Simulation summary

Formula, Symmetry, Case, Functional, Remark, Result, experimental value
Cd2 S5 Se1 Zn4, No. 1, +1% uniaxial strain along [001], HSE06 hybrid DFT, -, calculated band gap 2.61 eV, -
Ca4 Cl1 P1 Te2, No. 139, -, LDA (VWN), doubtful, electron band mass 0.37 m0, -
Mg1 S1 Se2 Zn2, No. 156, -, PBE0, -, cell volume per atom 18.5 A^3/atom, -
As4 B4 In1 N1, No. 160, -, PBEsol+D3(BJ), -, calculated band gap 0.27 eV, -
Pb2ZnI6, P-31m, on the lattice of Pb2CdI6, HSE06+D3, -, lowest ω_opt(Γ) (< 0 if imaginary) 13.05 cm⁻¹, -
Ca1 Cl4 Cs1 Rb1, No. 107, +1.2% biaxial strain in the (001) plane, GGA-PBEsol, -, average high-frequency dielectric constant 2.570; isotropically averaged refractive index n(λ → ∞) 1.603; optical anisotropy Δn (n_e − n_o) 0.006, -
Au1 Cs1 F6 Zr1, No. 5, on the lattice of CsInZrF6, HSE06 hybrid DFT, -, calculated minimum vertical band gap 3.651 eV, -
Mn2 S4 Sn1, No. 65, -, OFR2, -, calculated minimum vertical band gap 0.859 eV, -
Al1 Ni1 Ru1 Sc1, No. 216, -, r2SCAN+rVV10, -, E_form -0.67 eV atom⁻¹, -
Cl4 Cs2 F2 Ge1, No. 139, +2% biaxial strain in the (001) plane, GGA-PBEsol, without LO-TO splitting, highest-frequency Γ mode without LO–TO splitting 582 cm⁻¹, -
Bi1 O2 Y2, No. 139, "+4.5% uniaxial strain along [100], other dimensions held", GGA-PBEsol, -, calculated band gap 0.00 eV, "unstrained Bi1 O2 Y2 (I4/mmm): band gap 0 eV (a metal, no gap)"
Cs1 F6 Os1, No. 148, +1.5% uniaxial strain along [1-100], r2SCAN meta-GGA, doubtful: two programs disagree under PBEsol, cell volume per atom 18.0 A^3/atom, -
O4 Pb1 Pt1, No. 109, -, DSH, -, calculated minimum vertical band gap 2.607 eV, -
Bi1 Hg1 O1 Se1, No. 5, -, WC, -, cell volume per atom 21.6 A^3/atom, -
Br6 Fr2 In1 Tl1, No. 225, -, GGA-PBEsol, -, hole conductivity effective mass (directional harmonic mean) 0.544 m0; polycrystalline shear modulus in the Voigt-Reuss-Hill approximation 6.31 GPa; Young's modulus (Voigt–Reuss–Hill average) 17.01 GPa; elastic tensor component C11 39.94 GPa; elastic tensor component C12 8.08 GPa, -
Ga4PAs2Sb, I-4, -, LC-ωPBE, -, lowest ω_opt(Γ) (< 0 if imaginary) 90.80 cm⁻¹, -
Be1 Cd1 Hg1 Te3, No. 44, -, PBEsol+SOC, -, calculated minimum vertical band gap 0.291 eV, -
BeAg2GeS4, I-4, -, GGA-PBEsol, -, elastic tensor component C13 63.75 GPa; elastic tensor component C33 88.46 GPa; elastic tensor component C44 26.74 GPa; isotropic Poisson ratio (VRH) 0.357; polycrystalline longitudinal sound velocity 4.840 km s⁻¹; S-wave velocity of the polycrystalline material 2.284 km s⁻¹, -
F6 Fe1 Sc1, No. 148, -, MACE-MPA-0 (machine-learned potential), -, lowest ω_opt(Γ) (< 0 if imaginary) 62.69 cm⁻¹, -
Sc3AlN4, I4/mmm, -, HSE06 hybrid DFT, -, cell volume per atom 10.7 A^3/atom, -
In1 Pd5, No. 187, -, GGA-PBEsol, -, cell volume per atom 15.6 A^3/atom, -
Mg1 N1 Sc1 Zr2, No. 123, -, r2SCAN meta-GGA, -, calculated band gap 0.00 eV, -
ordered Zr0.25Hf0.75C, No. 65, on the lattice of ZrTa3C4, r2SCAN meta-GGA, -, intrinsic resistivity at 300 K 10.7 μΩ-cm, -
L12 HfPt3, No. 221, -0.75% biaxial strain in the (001) plane, SG4, -, cell volume per atom 15.6 A^3/atom, unstrained HfPt3 (P63/mmc): volume 15.83 Å³/atom (diffraction)